First-principles data

r2SCAN+rVV10 gives C12H16CdN2S8 (C2/m) (+1.6% equibiaxial strain in (010)) a calculated minimum direct band gap of 1.597 eV.
GGA-PBEsol predicts that Pd8CuAuIn6 (I4/mmm) has an average volume per atom of 16.4 Å³/atom.
PBEsol+SOC predicts that VAu (P4/mmm) (+3% uniaxial strain along [001]) has a density of states within about 0.2 eV of the Fermi energy of 1.174 states/eV per atom and an average band velocity magnitude at E_F of 3.426 10⁵ m/s.
DFT-LDA predicts that Ti2CN (P-3m1) has an average volume per atom of 9.5 Å³/atom.
PBEsol+SOC predicts that GaCoRuZr (F-43m) has a density of states within about 0.2 eV of the Fermi energy of 0.152 states/eV per atom.
HSE06 hybrid DFT predicts that monoclinic Ga2S3 (Cc) ([001]–[010] shear strain: +3.38%) has an electron effective mass of 0.28 mₑ.
r2SCAN meta-GGA gives NbHfCa2Se6 (P4/mmm) (using the Sr2HfNbSe6 cell parameters) an average nearest-neighbor distance of 2.764 angstrom and a ⟨d⟩ from the Ca site to its 12 NNs of 3.630 angstrom.
r2SCAN meta-GGA predicts that Ge9Sn (I-4) has a formation energy per atom of 0.02 eV/atom.
r2SCAN+rVV10 predicts that ScSb3Se4Te2 (Cm) (-3% strain applied along the [010] axis) has an electron effective mass of 0.32 mₑ.
HSE06+D3 gives C2HgN2O2 (Cmce) (at a pressure of 4.5 GPa) a unit-cell parameter a of 5.287 angstrom, a lattice constant b of 10.83 angstrom, a c-axis lattice parameter of 6.449 angstrom, a calculated density of 5.121 g/cc, an average nearest-neighbor distance of 1.300 angstrom and a shortest center-to-vertex distance in the Hg coordination polyhedron of 2.022 angstrom. In experiments on C2HgN2O2 (Cmce) at ambient pressure, the density is 4.42 g/cm³ (fulminate). In experiments on C2HgN2O2 (Cmce), a = 5.47, b = 10.376, c = 7.7 Å (295 K, X-ray diffraction, on the paper's own axes).
r2SCAN meta-GGA gives MoVS3Se (Pm) (remark: doubtful: it includes the strain energy of another functional's geometry) a formation energy per atom of -0.83 eV/atom.
MACE-MPA-0 (machine-learned potential) predicts that Ga2InNAs2 (Imm2) (remark: without LO-TO splitting) has a highest-frequency Γ mode without LO–TO splitting of 398 cm-1.